Computed values

compound; symmetry; case; method; remark; result; measured
C1 Si5; Imm2; neutral V_C defect, 30 atoms/cell; DFT-PBEsol; doubtful: the average over energy may be far from the value at the Fermi level itself, and can even change the other way; electronic DOS in a window of about ±0.4 eV centered on the Fermi energy 0.139 states/eV per atom; -
CuS (copper(II) sulfide); P4₂/mmc; -; DFT-PBEsol; -; "unit cell dimension a 3.431 Å; cell length c 5.937 Å"; -
FeSe (iron selenide); P4/nmm; 2D form, N = 2 layers; DFT (LDA); doubtful; electronic DOS in a window of about ±0.2 eV centered on the Fermi energy 0.742 states/eV per atom; -
Al3 Co1 Ni1 Pt1; C2/m; (110) facet, film thickness 14.6 Å; DFT-PBE; -; γ_surf 1.56 J/m²; -
CuZnO2; P3m1; neutral O vacancy (site 1 of 6), 48-atom cell; DFT-PBEsol; -; electronic DOS in a window of about ±0.4 eV centered on the Fermi energy 0.594 states/eV per atom; -
cubic magnesium germanide; -; (111) facet, film thickness 7.3 Å; rSCAN; -; ionisation energy 3.51 eV; -
Hf1 N3 Ti1 Zr1; I4mm; -; DFT-PBEsol; -; "unit cell dimension a 3.140 Å; cell length c 13.32 Å"; -
α-GeSe; Pnma; -; DFT-PBE; -; calculated Eg^dir 0.892 eV; smallest direct gap 1.21 eV (orthorhombic layered, 300 K, photoreflectance)
Al3 B1 N4; P-43m; -; revPBE; -; enthalpy of mixing ΔH_mix from the F-43m end members BN and AlN 218.8 meV atom⁻¹; -
Ge1 Mn1 Pd1; P-62m; (10-10) facet, film thickness 4.0 Å; DFT (LDA); -; net magnetization 1.28 μB per atom; -
C3 N3 Nb4 Ta2; P3m1; -; MACE-MPA-0 (machine-learned potential); -; elastic stiffness coefficient c44 133.9 GPa; -
Al2 N1 P1; R3m; neutral V_N defect, 28 atoms/cell; mBJ; -; largest atomic spin magnetic moment 0.050 μ_B; -